Q: What does MS-PBEl give for a (101) slab of AuLaO in P4/nmm, #129 (10.6 Å film)?
A: The theoretical lowest direct bandgap is 0.936 eV.

When bulk ZnCd2Se3 (alloy, P63mc) is measured, the band gap is 1.99 eV (295 K, photoluminescence).
Q: What does HSE06 give for a (010) slab of ZnCd2Se3 in Imm2, #44 (6.3 Å film)?
A: The theoretical lowest direct bandgap is 2.347 eV.

Experimentally, InSe (R3m) has a smallest direct gap of 1.35 eV (rhombohedral) and a hole mass of 0.73 m_e (γ, in the basal plane, photoluminescence).
Task: estimate the HSE06+D3 result for gamma-indium monoselenide in R3m, #160.
Answer: theoretical lowest direct bandgap 1.220 eV and hole effective mass m_h* harmonically averaged over directions 0.278 m₀

Task: estimate the HISS+SOC result for a (100) slab of AlCu2BSe4 in I-4, #82 (10.8 Å film).
Answer: theoretical lowest direct bandgap 1.667 eV

Task: estimate the LDA result for the (11-20) surface of HgZn2S2Se in R3m (7.9 Å film).
Answer: theoretical lowest direct bandgap 1.632 eV

Task: estimate the r2SCAN result for a thin (100)-oriented layer of ordered Hf0.5Zr0.5SnS4 (about 12 Å thick, with Se for the outermost S).
Answer: theoretical lowest direct bandgap 0.577 eV

Experimentally, Pb0.8Sn0.2Te (alloy, Fm-3m) has a band gap of 0.21 eV (300 K, p-type, electrolyte contact, near-surface region, capacitance-voltage extrapolation).
Q: What does r2SCAN give for SnPb4Te5 in I4/mmm, #139?
A: The theoretical lowest direct bandgap is 0.772 eV.

Q: What does PBEsol give for a (11-20) slab of PdCs2TeO6 in P-3m1, #164 (12.8 Å film)?
A: The theoretical lowest direct bandgap is 1.854 eV.

Task: estimate the HSE06 result for a (11-20) slab of WAl2O6 in P-31m, #162 (9.5 Å film).
Answer: theoretical lowest direct bandgap 4.108 eV

Q: What does HSE06 give for a (010) slab of Au2SrSiSe4 in I222, #23 (15.4 Å film)?
A: The theoretical lowest direct bandgap is 2.129 eV.

Q: What does HSE06+D3 give for a two-dimensional (2D) nanosheet of ordered HfS0.2Se1.6Te0.2 in Cm, #8 (1 layer)?
A: The theoretical lowest direct bandgap is 1.911 eV.

Task: estimate the HSE12 result for Al3PAs2 in I-4m2.
Answer: theoretical lowest direct bandgap 2.772 eV